First-principles data

orthorhombic BaSi2 (Pnma), P substituting for Si (site 3 of 3), 1 in 16; GGA-PBE; cell length a 9.078 Å; b 6.720 Å; c 11.57 Å; doped-site bond distance d_avg, averaged over the 3 nearest neighbours 2.339 Å; ΔV_atom/V_atom -0.676 %
GeSi2O6 (C2), point defect Ga_Ge, 1 in 4; DFT-LDA; cell length a 8.612 Å; b 4.844 Å; c 5.447 Å; doped-site bond distance d_avg, averaged over the 4 nearest neighbours 1.806 Å; ΔV_atom/V_atom 0.973 %
8H-SiC; r²SCAN; cell length a 3.078 Å; c 20.13 Å; vs measured: a = 3.078, c = 20.108 Å (8H)
NbTe2, point defect Ta_Nb in a sheet, 1 in 12; GGA-PBE; cell length a 3.689 Å; thickness d from the bottommost to the topmost atom 3.720 Å; doped-site bond distance d_avg, averaged over the 6 nearest neighbours 2.807 Å; per-atom area change ΔA/A0 -0.127 %
LaCuOS (P4/nmm); r²SCAN; cell length a 3.976 Å; c 8.529 Å; mass density 6.170 g/cc; nearest-neighbor distance averaged over all atoms 2.381 Å; shortest nearest-neighbor distance 2.357 Å; vs measured: a = 3.994, c = 8.521 Å, density 6.14 g/cm³ (measured density)
Cd2HgZnS4 (P3m1); GGA-PBEsol; cell length a 4.040 Å; c 13.32 Å
Ga2Al3Sb5 (Cm); GGA-PBE; cell length a 14.60 Å; b 4.408 Å; c 10.78 Å
Cu3Sn4O12 (Im-3), Ge substituting for Sn, 12.5% Ge; r²SCAN; cell length a 7.545 Å; doped-site bond distance d_avg, averaged over the 6 nearest neighbours 1.931 Å; ΔV_atom/V_atom -2.136 %
YScAlN3 (P3m1), Se substituting for N (next to 3 Sc and 3 Y), 8.33% Se; GGA-PBE; cell length a 3.257 Å; c 7.972 Å; doped-site bond distance d_avg, averaged over the 6 nearest neighbours 2.525 Å; ΔV_atom/V_atom 5.635 %
CaIrSi3 (I4mm); GGA-PBE; cell length a 4.218 Å; c 9.891 Å; vs measured: a = 4.183, c = 9.873 Å (tetragonal, noncentrosymmetric CeRhSi3 type, 100 K, synchrotron powder XRD)
Ir2PtCu2Al3 (Cmm2), point defect Fe_Pt, 1 in 4; GGA-PBE; cell length a 5.391 Å; b 7.598 Å; c 5.413 Å; doped-site bond distance d_avg, averaged over the 12 nearest neighbours 2.677 Å; ΔV_atom/V_atom -0.377 %
Ru9Rh (P-6m2), Pd substituting for Ru (site 4 of 5), 2.78% Pd; r²SCAN; cell length a 2.708 Å; c 21.42 Å; doped-site bond distance d_avg, averaged over the 12 nearest neighbours 2.695 Å; ΔV_atom/V_atom 0.186 %
BiSb7Te12 (R3m); PBE+D3(BJ); cell length a 8.556 Å; c 29.77 Å; mass density 6.842 g/cc; nearest-neighbor distance averaged over all atoms 3.024 Å; average spacing between neighboring layers 9.924 Å
Tl3AsSe3 (R3m); r²SCAN; cell length a 10.07 Å; c 7.201 Å; vs measured: a = 9.87, c = 7.094 Å (diffraction)
YScIn2N4 (Cm), point defect Pb_In (site 1 of 2), 12.5% Pb; r²SCAN; cell length a 11.06 Å; b 3.345 Å; c 5.745 Å; doped-site bond distance d_avg, averaged over the 6 nearest neighbours 2.469 Å; ΔV_atom/V_atom 1.738 %
InGaS3 (R3c); GGA-PBEsol; cell length a 6.356 Å; c 17.02 Å; mass density 4.696 g/cc; nearest-neighbor distance averaged over all atoms 2.415 Å; mean interatomic distance between gallium and its 6 nearest neighbouring atoms 2.487 Å
TaTi3Si4 (Pmmm), point defect Ge_Si (site 2 of 2), 1 in 16; GGA-PBEsol; cell length a 3.572 Å; b 4.328 Å; c 7.542 Å; doped-site bond distance d_avg, averaged over the 12 nearest neighbours 2.788 Å; ΔV_atom/V_atom 0.622 %
PtNiTe2 (R3m), under +1% of biaxial strain in the (0001) plane; rev-vdW-DF2; cell length a 3.917 Å; c 19.47 Å
TaNbC2 (R-3m); r²SCAN; cell length a 3.161 Å; c 15.51 Å
In5As2Sb3 (Cm); GGA-PBE; cell length a 7.922 Å; b 4.574 Å; c 18.81 Å
MgZn3O4 (P3m1), Ag substituting for Mg, 1 in 4; GGA-PBEsol; cell length a 3.251 Å; c 10.53 Å; doped-site bond distance d_avg, averaged over the 4 nearest neighbours 2.182 Å; ΔV_atom/V_atom 1.657 %
CuPt-ordered InGaAs2 (R3m); GGA-PBEsol; cell length a 4.153 Å; c 20.42 Å; mass density 5.462 g/cc; nearest-neighbor distance averaged over all atoms 2.498 Å; shortest nearest-neighbor distance 2.445 Å
Sc2GaN3 (I4/mmm); GGA-PBEsol; cell length a 3.126 Å; c 13.15 Å; mass density 5.210 g/cc; nearest-neighbor distance averaged over all atoms 2.153 Å; mean interatomic distance between gallium and its 6 nearest neighbouring atoms 2.193 Å
TaSiC2 (P3m1), point defect Ti_Ta (site 1 of 2), under +1.5% of biaxial strain in the (0001) plane (on the ordered crystal's own axes), 1 in 8; GGA-PBE; cell length a 3.270 Å; c 10.86 Å; doped-site bond distance d_avg, averaged over the 4 nearest neighbours 2.072 Å; ΔV_atom/V_atom -0.403 %
Li2Se (Immm), under +0.5% of biaxial strain in the (110) plane; GGA-PBE; cell length a 4.237 Å; b 4.267 Å; c 6.035 Å
SnGe3 (P63mc), point defect P_Ge (next to 3 Ge and 1 Sn), 1 in 24; r²SCAN; cell length a 4.181 Å; c 13.65 Å; doped-site bond distance d_avg, averaged over the 4 nearest neighbours 2.547 Å; ΔV_atom/V_atom -0.114 %
C7Si (P3m1); GGA-PBEsol; cell length a 2.654 Å; c 8.871 Å; mass density 3.443 g/cc; nearest-neighbor distance averaged over all atoms 1.572 Å; shortest nearest-neighbor distance 1.517 Å
ZrTi3N4 (Cmmm), Mo substituting for Zr, 1 in 4; GGA-PBE; cell length a 6.119 Å; b 8.654 Å; c 3.061 Å; doped-site bond distance d_avg, averaged over the 6 nearest neighbours 2.210 Å; ΔV_atom/V_atom -1.230 %
MgH4O2Cl2 (C2/m); GGA-PBE; cell length a 8.000 Å; b 8.492 Å; c 3.719 Å; vs measured: a = 7.389, b = 8.55, c = 3.649 Å (powder, on the paper's own axes)
KAuCl4 (P21/c); GGA-PBE; cell length a 9.146 Å; b 6.587 Å; c 12.49 Å; vs measured: a = 8.619, b = 6.35, c = 12.169 Å (178 K, X-ray diffraction, on the paper's own axes)
LiF2H (R-3m), point defect S_F, 1 in 16; GGA-PBE; cell length a 3.113 Å; c 13.61 Å; mean dopant–nearest-neighbour distance 1.449 Å; ΔV_atom/V_atom 7.857 %
PtCu (P3m1), point defect Co_Cu (site 2 of 3), 16.7% Co; DFT-LDA; cell length a 2.671 Å; c 12.72 Å; doped-site bond distance d_avg, averaged over the 12 nearest neighbours 2.590 Å; ΔV_atom/V_atom -0.398 %